Simulation summary

DFT-LDA gives ordered Si0.5Sn0.5 (space group P6_3mc) (remark: doubtful: the gap is so narrow that the bands may be crossed or inverted) a calculated lowest direct bandgap of 0.131 eV.
GGA-PBEsol predicts that TiNbCu2 (space group Pmm2) (at 2 gigapascals) has a density of states within about 0.2 eV of the Fermi energy of 0.718 states/eV per atom and a ⟨vF⟩ of 3.813 10⁵ m/s.
GGA-PBE predicts that ordered NbAs0.5P0.5 (space group Imm2) (-0.5% [100] uniaxial strain) (remark: doubtful) has a density of states within about 0.2 eV of the Fermi energy of 0.185 states/eV per atom.
PET-OMat-S (machine-learned potential) predicts that SrVAs2 (space group P21/c) has a min. optical phonon freq. at Γ (imag. as negative) of 30.23 1/cm.
MACE-MPA-0+D3(BJ) (machine-learned potential) predicts that Ba2SrTi3O9 (space group P3m1) (+1% uniaxial strain along [1-100]) has a cell volume per atom of 12.8 Å^3/atom.
PBE+D3(BJ) gives AlBN2 (space group P-6m2) (at 4 GPa) a unit cell dimension a of 2.854 Å, a lattice constant c of 6.197 Å, a ρ_calc of 2.500 g cm⁻³, an average nearest-neighbour interatomic distance of 1.648 Å, a shortest N–X distance (X in the first shell) of 1.648 Å and a maximum distance from N to its first-shell neighbors of 1.648 Å.
PBE+D3(BJ) gives Ge2CO2 (space group I-4m2) (-3% biaxial strain in the (001) plane, other dimensions held) a strain energy of 24.46 meV/atom and an average in-plane stress (σxx + σyy)/2 (tensile > 0) of -11.11 GPa.
DFT-LDA gives PtNi3Ge4 (space group R3) (on the lattice of PtNi3Si4) a density of states within about 0.2 eV of the Fermi energy of 0.332 states/eV per atom.
PET-OMat-S (machine-learned potential) predicts that Rb2VCS (space group P-6m2) has a heat of formation of 0.31 eV/atom.
PET-MAD-S 1.6+D3(BJ) (machine-learned potential) predicts that a two-dimensional crystal of Hf2Pt2Se3S5 (under an in-plane biaxial strain of +1.5%) has a strain energy of 3.166 meV/atom and a mean normal membrane stress (tension positive) of 0.932 N/m.
LAK predicts that HfNbAlC (space group P-3m1) (at the lattice parameters of TiNbAlC) has a density of states within about 0.2 eV of the Fermi energy of 0.308 states/eV per atom.
DFT-LDA gives InScAl2O6 (space group Imm2) (remark: doubtful: it includes the strain energy of another functional's geometry) a heat of formation of -3.07 eV/atom.
HSE06@PBE predicts that Ga2BAs3 (space group Imm2) has a calculated lowest direct bandgap of 1.339 eV.
GGA-PBEsol predicts that CuMnO2 (space group P-1) (+3% biaxial strain in the (001) plane) has a cell volume per atom of 11.6 Å^3/atom. As measured, unstrained CuMnO2 (C2/m) has a volume of 11.38 Å³/atom (diffraction).
MACE-MPA-0 (machine-learned potential) predicts that In3PSb2 (space group Imm2) (+1.5% [100] uniaxial strain) has a strain energy of 1.238 meV/atom and a longitudinal stress in uniaxial tension (+) or compression (−) of 0.808 GPa.
MACE-MPA-0 (machine-learned potential) predicts that ScInO3 (space group R3c) (under biaxial strain of -1% in the (10-10) plane) has a min. optical phonon freq. at Γ (imag. as negative) of 138.1 1/cm.